{"formula": "Ca(OH)2", "sg": "P-3m1", "xc": "PBE+D3", "highest zone-center phonon frequency with LO-TO splitting [cm-1]": 3710}
{"formula": "tetragonal AgHf", "sg": "P4/nmm", "xc": "rev-vdW-DF2", "enthalpy of formation [eV per atom]": -0.14}
{"formula": "2H-SnS2", "case": "cell and ions relaxed in r2SCAN+rVV10", "experiment": "smallest direct gap 2.88 eV (CdI2 type (C6), direct transition, optical absorption)", "xc": "PBE0", "calculated min. direct gap [eV]": 3.44}
{"formula": "SeO2", "sg": "P42/mbc", "experiment": "formation enthalpy -225.35 kJ/mol (298 K)", "xc": "revTPSS", "enthalpy of formation [eV per atom]": -0.65}
{"formula": "rock-salt YbS", "sg": "Fm-3m", "experiment": "zone-centre LO phonon 272 cm⁻¹ (300 K)", "xc": "vdW-DF3-opt2", "remark": "the same as without the splitting, since it is a metal in vdW-DF3-opt2", "highest zone-center phonon frequency with LO-TO splitting [cm-1]": 233}
{"formula": "PdSe", "sg": "P42/mbc", "experiment": "PdSe (B34, P42/m): band gap 0.2 eV (polycrystal, thermal gap, n-type)", "xc": "optB88-vdW", "calculated VBM–CBM gap [eV]": 0.14}
{"formula": "orthorhombic SnAg8Se6", "sg": "Pmn21", "experiment": "a = 11.07 Å (β', 298 K, on the paper's own axes)", "xc": "OFR2", "unit cell dimension a [Å]": 7.999, "unit-cell edge length b [Å]": 7.733, "cell length c [Å]": 10.894}
{"formula": "orthorhombic Sn3ZnCs2Se8", "sg": "P212121", "case": "cell and ions relaxed in r2SCAN+rVV10", "experiment": "band gap 2.12 eV (orthorhombic)", "xc": "r2SCAN0", "calculated min. direct gap [eV]": 2.88}
{"formula": "Ir3Ge7-type Mo3Sb7", "xc": "rev-vdW-DF2", "mean atomic volume [Å³/atom]": 22.3}
{"formula": "perovskite MnTbO3", "experiment": "electronic permittivity 5.73 (orthorhombic distorted perovskite, single crystal, along c, infrared reflectivity)", "xc": "HSE06 hybrid DFT", "clamped-ion dielectric permittivity ε(∞)": 4.81}
{"formula": "zinc-blende GaSb", "sg": "F-43m", "experiment": "formation enthalpy -41.9 kJ/mol", "xc": "PBE+D3", "enthalpy of formation [eV per atom]": -0.11}
{"formula": "B4C", "sg": "Cm", "experiment": "B4C (rhombohedral, R-3m): band gap 2.1 eV (298 K, listed as direct)", "xc": "B3LYP", "calculated VBM–CBM gap [eV]": 4.40}
{"formula": "α-Zr", "sg": "P63/mmc", "experiment": "longitudinal speed of sound 4.77 km/s (ultrasonic), transverse speed of sound 2.3 km/s, Debye temperature 291 K (α (hcp))", "xc": "BLYP", "vL [km/s]": 4.54, "S-wave velocity VS [km/s]": 2.20, "Debye temperature (ΘD) [K]": 253}
{"formula": "monoclinic AlI3", "sg": "P21/c", "xc": "revPBE", "remark": "it relaxed far from the starting structure", "calculated VBM–CBM gap [eV]": 3.35}
{"formula": "orthorhombic TaBiO4", "xc": "r2SCAN+rVV10", "cohesive energy E_coh [eV per atom]": 6.19}
{"formula": "zinc-blende InAs", "sg": "F-43m", "experiment": "electronic permittivity 12.37", "xc": "HSE06+D3", "clamped-ion dielectric permittivity ε(∞)": 11.3}